Simulation summary

HSE06 hybrid DFT predicts that Al$_{5}$P$_{2}$As$_{2}$Sb in R3m, rhombohedral (at 1.5 gigapascals) has a calculated minimum direct band gap of 1.558 eV.

r²SCAN0+SOC predicts that SrRb$_{2}$Se$_{2}$O$_{8}$ in R$\bar{3}$m, rhombohedral has a calculated band-gap energy of 7.56 eV.

DFT-LDA gives SnGeS$_{2}$Se$_{2}$ in C2/m, monoclinic a volume per atom of 21.9 Å³ per atom.

DSH gives Cu2Al2S3Te in C2 (+2.25% biaxial strain in the (100) plane) a calculated band-gap energy of 2.85 eV.

r2SCAN meta-GGA gives PdPt in P6$_{3}$/mmc, hexagonal a DOS within ~0.2 eV of E$_{F}$ of 1.788 states/eV per atom, a Fermi velocity averaged over the Fermi surface of 3.092 10⁵ m/s, a Drude ħω_p (rms average over x, y and z) of 6.422 eV, an in-plane Drude plasma frequency of 7.102 eV, a c-axis Drude plasma frequency of 4.783 eV and a mean ρ$_{0}$ × λ over crystal directions of 5.034 10⁻¹⁶ Ω m².

r²SCAN+rVV10 predicts that MoZrSe$_{3}$Te in P3m1, trigonal has a volume per atom of 24.2 Å³ per atom.

PBE0 predicts that Hg$_{3}$SSe$_{2}$ in P3m1, trigonal ([11$\bar{2}$0] axis strained uniaxially by -0.8%) has a strain energy of 0.366 meV/atom and a uniaxial stress σ (positive in tension) of -0.490 GPa.

PET-OMAD-S (machine-learned potential) gives Cd$_{6}$Si$_{2}$N in Fm$\bar{3}$m, cubic a volume per atom of 18.7 Å³ per atom.

HSE06+BSE gives Cs$_{2}$H$_{2}$FCl$_{3}$ in Fmm2, orthorhombic ([100] axis strained uniaxially by -2.4%) a binding energy E$_{b}$ of the lowest-energy direct exciton of 1.009 eV, a lowest bright exciton energy of 5.214 eV and a real part of the complex refractive index at 589 nm with excitonic effects of 1.690.

r²SCAN+SOC gives TaCdN$_{2}$ in I4$_{1}$/amd, tetragonal (remark: doubtful: it includes the strain energy of another functional's geometry) a ΔE$_{f}$ of -0.23 eV per atom.

HSE06 hybrid DFT predicts that PdCs$_{2}$Se$_{2}$ in Immm, orthorhombic has a calculated band-gap energy of 1.90 eV.

HSE06 hybrid DFT gives Zn$_{2}$Cu$_{2}$La in I4/mmm, tetragonal (+3% equibiaxial strain in (110)) (remark: without LO-TO splitting) a maximum zone-center phonon frequency (no LO-TO splitting) of 165 1/cm.

DFT (PBEsol) predicts that Sc$_{2}$MnS$_{2}$Se$_{2}$ in P1, triclinic has a VRH shear modulus G of 7.60 GPa, an aggregate Young's modulus Y (VRH) of 20.70 GPa, a max. atomic spin moment m$_{s}$ of 4.014 μB, a ν$_{H}$ of 0.362, a polycrystalline longitudinal elastic wave velocity v$_{l}$ of 3.210 km s⁻¹ and a transverse wave speed c$_{T}$ in a polycrystalline solid of 1.492 km s⁻¹.

DFT (PBEsol) predicts that CuZr2N in R-3m has a mean ρ$_{0}$ × λ over crystal directions of 18.50 10⁻¹⁶ Ω m², a basal-plane ρλ of 17.38 10⁻¹⁶ Ω m², a ρλ figure of merit for c-axis transport of 21.25 10⁻¹⁶ Ω m², a ν$_{H}$ of 0.266, a polycrystalline longitudinal elastic wave velocity v$_{l}$ of 6.145 km s⁻¹ and a transverse wave speed c$_{T}$ in a polycrystalline solid of 3.469 km s⁻¹.

HSE06 hybrid DFT predicts that Pb$_{2}$Ir in Fm$\bar{3}$m, cubic has a volume per atom of 24.0 Å³ per atom.

DFT (PBEsol) predicts that ordered Cd$_{0.75}$Hg$_{0.25}$S in R3m, rhombohedral (remark: doubtful) has an average lattice thermal conductivity at 300 K of 3.029 W/mK, a c-axis component of the lattice thermal conductivity tensor at 300 K of 1.758 W/mK and a mean κ$_{lat}$ of the monoisotopic crystal at T = 300 K of 3.106 W/mK.

PET-MAD-S 1.6 (machine-learned potential) gives Zr$_{4}$N$_{3}$ in R$\bar{3}$m, rhombohedral (remark: without LO-TO splitting) a maximum zone-center phonon frequency (no LO-TO splitting) of 473 1/cm.

r2SCAN meta-GGA gives sanmartinite (zinc tungstate) ([001] axis strained uniaxially by -2.4%) (remark: without LO-TO splitting) a maximum zone-center phonon frequency (no LO-TO splitting) of 903 1/cm. Measurements on unstrained ZnWO4 (P2/c) find a highest zone-centre phonon of 906.9 cm⁻¹ (Raman scattering).

r2SCAN meta-GGA predicts that CaZr2TeO8 in Cmmm (+3% biaxial strain in the (001) plane, other dimensions held) has a lowest zone-center optical phonon frequency (negative if imaginary) of 86.91 1/cm.

r2SCAN meta-GGA predicts that Ga$_{2}$NAs in R3m, rhombohedral (remark: without LO-TO splitting) has a maximum zone-center phonon frequency (no LO-TO splitting) of 568 1/cm.

r2SCAN meta-GGA gives Lu2AsBi in R-3m a DOS within ~0.2 eV of E$_{F}$ of 0.139 states/eV per atom.

CAM-B3LYP gives Ga$_{2}$AlAg$_{3}$O$_{6}$ in C2/m, monoclinic (lattice fixed to that of Na$_{3}$AlGa$_{2}$O$_{6}$) a calculated band-gap energy of 5.04 eV.

DFT (PBEsol) predicts that Ga$_{6}$N$_{5}$P in P31m, trigonal has a n$_{∞}$ (orientational average) of 2.654.

PBEsol+DMFT gives ZnRh$_{2}$Ba in R$\bar{3}$m, rhombohedral a largest paramagnetic-state d-shell local moment at long times of 0.111 μB, an instantaneous d-shell moment (maximum over sites) of 1.100 μB and a quasi-particle mass in units of the bare band mass of 1.234.

DFT (PBEsol) gives GaYN$_{2}$ in P$\bar{4}$m2, tetragonal an electron effective mass m* of 0.22 m_0.

AM05 predicts that L12 Rh$_{3}$V has a volume per atom of 13.3 Å³ per atom. Experimentally, Rh3V (Pm-3m) has a volume of 13.66 Å³/atom (diffraction).

DFT (PBEsol) gives InAuCu in Imma, orthorhombic a DOS within ~0.2 eV of E$_{F}$ of 0.275 states/eV per atom.

r2SCAN meta-GGA predicts that PtNiH6 in R-3 has a D$_{calc}$ of 7.198 g/cc, an average nearest-neighbour interatomic distance of 1.608 Å, a cell parameter a of 4.338 Å, a cell parameter along the c axis of 11.04 Å and an average distance from the H site to its 2 nearest neighbors of 1.634 Å.

HSE06 hybrid DFT predicts that CdBeSe$_{2}$ in Cm, monoclinic (under biaxial strain of -2.25% in the (010) plane, other dimensions fixed) has a calculated minimum direct band gap of 2.737 eV.

DFT (PBEsol) predicts that MgZn2O3 in I-4m2 (at 5 GPa) has a lowest zone-center optical phonon frequency (negative if imaginary) of 113.4 1/cm.

DFT-LDA predicts that GaAlSb2 in R3m has a calculated minimum direct band gap of 0.188 eV.

SOGGA predicts that HgSrSi in P6$_{3}$/mmc, hexagonal ([0001] axis strained uniaxially by +2.4%) (remark: doubtful: the k-mesh, or the interpolation on it, may be too coarse; without LO-TO splitting) has a maximum zone-center phonon frequency (no LO-TO splitting) of 274 1/cm.